First-principles data

| compound | symmetry | case | method | atomic volume [Å³ per atom] | experiment |
|---|---|---|---|---|---|
| α-aluminium trifluoride | - | - | CHGNet 0.3.0 (machine-learned potential) | 11.7 | volume = 10.92 Å³/atom (diffraction) |
| B8 magnesium telluride | - | (10-10) plane strained biaxially by +2% | SevenNet-l3i5+D3(BJ) (machine-learned potential) | 26.0 | unstrained MgTe (P63mc): volume = 32.42 Å³/atom (diffraction) |
| Na2SbNbO6 | #123 | - | GGA-PBE | 12.4 | - |
| lithium niobite (LiNbO2) | - | - | PET-OMat-S (machine-learned potential) | 9.9 | volume = 9.66 Å³/atom (diffraction) |
| Ga5BAs6 | #8 | - | GFN1-xTB (tight binding) | 21.9 | - |
| Hf3ZrS7Se | #8 | - | PET-OMat-S+D3(BJ) (machine-learned potential) | 22.0 | - |
| AgBiSbI | #160 | - | PBE+D3(BJ) | 30.2 | - |
| beryllium silicon nitride | #187 | - | DFT-LDA | 9.2 | BeSiN2 (Pna21): volume = 8.36 Å³/atom (diffraction) |
| NbPt2Se6 | #12 | - | PBE+D3(BJ) | 21.2 | - |
| MgAl2SnO6 | #155 | P = 8 GPa | GGA-PBEsol | 9.2 | - |
| Au5Ag2 | R-3m | -0.75% biaxial strain in the (0001) plane | GGA-PBE | 17.8 | - |
| TaWMo2As4 | #25 | - | PET-OMAD-S (machine-learned potential) | 16.1 | - |
| HfTi | Cmmm | - | GGA-PBE | 19.9 | - |
| Y2Co2AlAs | P4mm | - | GGA-PBE | 18.5 | - |
| MgHgCu3S5 | #160 | - | PET-OMat-S (machine-learned potential) | 20.2 | - |
| Al5InP6 | #157 | - | RPBE | 22.1 | - |
| GaAlNAs | #156 | (0001) plane strained biaxially by -1% | GGA-PBE | 16.7 | - |
| platinum monosilicide | #198 | - | rev-vdW-DF2 | 15.2 | PtSi (Pnma): volume = 14.95 Å³/atom (diffraction) |
| Nb2CrCo3 | #194 | - | GGA-PBEsol | 12.5 | - |
| lithium bismuthate | #167 | (0001) plane strained biaxially by -1% | GGA-PBE | 12.3 | - |
| Hf5SiN8 | #82 | - | GGA-PBEsol | 12.7 | - |
| InGaPSb | #8 | - | SevenNet-l3i5 (machine-learned potential) | 28.0 | - |
| In3GaTeSe3 | #156 | uniaxial strain ε = -1.2% along [1-100] | PBE+D3(BJ) | 29.2 | - |
| inverse Heusler Mn2CoGe | #216 | uniaxial strain ε = -0.5% along [001] | DFT-LDA | 11.0 | - |